| compound | symmetry | system | functional | remark | result | experiment |
|---|---|---|---|---|---|---|
| yttrium gallium aluminum nitride (YGaAl2N4) | P-42m | - | DFT (PBEsol) | - | V/N 12.4 Å^3/atom | - |
| CdZn3S3Te | Cm | uniaxial strain ∥ [100]: +1.5% | hybrid DFT (HSE06) | - | lowest Γ-point phonon frequency excluding acoustic modes (imaginary reported as negative) 37.18 1/cm | - |
| Ni-Rh-Al compound NiRhAl2 | R3m | keeping the NiAgAl2 lattice | r²SCAN+rVV10 | - | N(E) within ~0.2 eV of E_F 0.648 states/eV per atom; ⟨v_F⟩ 4.039 10⁵ m/s | - |
| yttrium scandium silicide (YScSi) | I4/mmm | - | MACE-MPA-0 (machine-learned potential) | without LO-TO splitting | top zone-centre optical mode 260 1/cm | - |
| potassium sodium niobium oxide (KNaNb2O6) | Pm | under biaxial strain of -0.75% in the (001) plane | DD-PBE0 | - | computed band gap E_g 3.88 eV | - |
| magnesium cadmium molybdenum nitride (MgCdMo2N4) | P-3m1 | keeping the MgZnMo2N4 lattice | DFT (PBEsol) | - | computed smallest valence-to-conduction band gap at the same k-point 1.510 eV | - |
| Na6OPo2 | P-3m1 | - | DFT (PBEsol) | - | bulk modulus B_0 24 GPa | - |
| BSeCl | Amm2 | +2% uniaxial strain along [010], other dimensions held | HSE06+D3 | - | computed smallest valence-to-conduction band gap at the same k-point 2.966 eV; E_strain 0.231 meV/atom; uniaxial stress σ (positive in tension) 0.191 GPa | - |
| VPt | Cmmm | - | HISS | - | V/N 13.9 Å^3/atom | VPt (P4/mmm): volume = 14.08 Å³/atom (diffraction) |
| copper aluminum bromide (CuAlBr4) | I-4 | - | SOGGA | - | V/N 28.3 Å^3/atom | CuAlBr4 (P-42c): volume = 29.04 Å³/atom (293 K, diffraction) |
| TiP2O6F2 | P-3m1 | under biaxial strain of -0.75% in the (0001) plane | HSE06+D3 | - | a-axis lattice constant 5.178 Å; calculated density 2.864 g cm⁻³; average nearest-neighbor distance ⟨d_NN⟩ 1.543 Å; shortest center-to-vertex distance in the P coordination polyhedron 1.497 Å; maximum first-shell bond length around phosphorus 1.541 Å; strain component in the direction normal to (0001) 1.213 % | - |
| yttrium scandium boride (YScB4) | Immm | - | DFT (r2SCAN) | - | ρ(300 K) 12.8 μΩ·cm | - |
| HfPt2Zn | P4/mmm | - | OFR2 | doubtful | ⟨v_F⟩ 4.388 10⁵ m/s | - |
| Fe-Pd-Pt compound Fe2PdPt | I-4m2 | - | BEEF-vdW | - | N(E) within ~0.4 eV of E_F 0.964 states/eV per atom; spin polarisation near the Fermi level -69.24 %; maximum site-projected spin moment 2.995 Bohr magnetons; mixing enthalpy with respect to I41/amd FePt and I41/amd FePd -9.671 meV/atom | - |
| Cu | Im-3m | - | TM | doubtful | energy relative to the face-centred cubic (fcc) structure 32.75 meV/atom | - |
| WPd2 | Immm | - | PET-OMAD-S (machine-learned potential) | - | V/N 14.6 Å^3/atom | - |
| Ge2F2IBr | Cc | - | rVV10 | - | computed band gap E_g 2.33 eV | - |
| V2TiSiC4 | P3m1 | - | PET-OMAD-S (machine-learned potential) | without LO-TO splitting | top zone-centre optical mode 745 1/cm | - |
| Nb-Pt compound NbPt2 | Immm | - | SCAN | - | V/N 15.5 Å^3/atom | volume = 15.60 Å³/atom (diffraction) |
| barium scandium oxide (Ba3Sc4O9) | R-3m | - | SevenNet-0 (machine-learned potential) | - | bulk modulus B_0 119 GPa | - |
| niobium rhenium molybdenum selenide (NbReMo2Se8) | Pmm2 | under biaxial strain of +1.5% in the (010) plane | r²SCAN+rVV10 | without LO-TO splitting | top zone-centre optical mode 320 1/cm | - |
| NiAs-type MgTe | P63/mmc | under biaxial strain of +3% in the (11-20) plane | AM05 | without LO-TO splitting | top zone-centre optical mode 289 1/cm | - |
| Sn4ZrS4Se6 | P3m1 | - | SCAN | doubtful: it includes the strain energy of another functional's geometry | ΔH_f -0.64 eV per atom | - |
| Ti-Cu-Al compound TiCuAl4 | Amm2 | - | DFT (LDA) | - | V/N 14.4 Å^3/atom | - |